Simulation summary

At the WC level, InAl2GaP2Bi2 in Amm2 shows a calculated band gap Eg of 0.00 eV. According to WC, BaLa in Cmmm has a lowest optical-branch frequency at the BZ center (negative for an imaginary mode) of -26.78 cm^-1. At the WC level, Al4 As2 P1 Sb1 in I4̄2m shows an electron band mass of 0.22 m_e. At the r²SCAN level, Br3 Cl1 Cs2 Hg1 in Immm (+0.5% biaxial strain in the (100) plane) shows a volume of 39.1 A^3/atom. At the HSEsol level, Sn1 V2 in I4/mmm shows a density of states within about 0.2 eV of the Fermi energy of 0.434 states/eV per atom and a mean Fermi velocity ⟨vF⟩ of 4.892 10⁵ m/s. Experimentally, SrCu4As2 (R-3m) has a volume of 17.08 Å³/atom (diffraction). At the GGA-PBEsol level, SrCu4As2 in R-3m shows a volume of 16.4 A^3/atom. According to r²SCAN, In1 Y2 Zn1 in Fm3̄m has a density of states within about 0.2 eV of the Fermi energy of 0.637 states/eV per atom and a mean Fermi velocity ⟨vF⟩ of 3.807 10⁵ m/s. According to HSE, As2 K3 Na6 P1 in Immm (+1.5% biaxial strain in the (010) plane) has a calculated band gap Eg of 1.22 eV.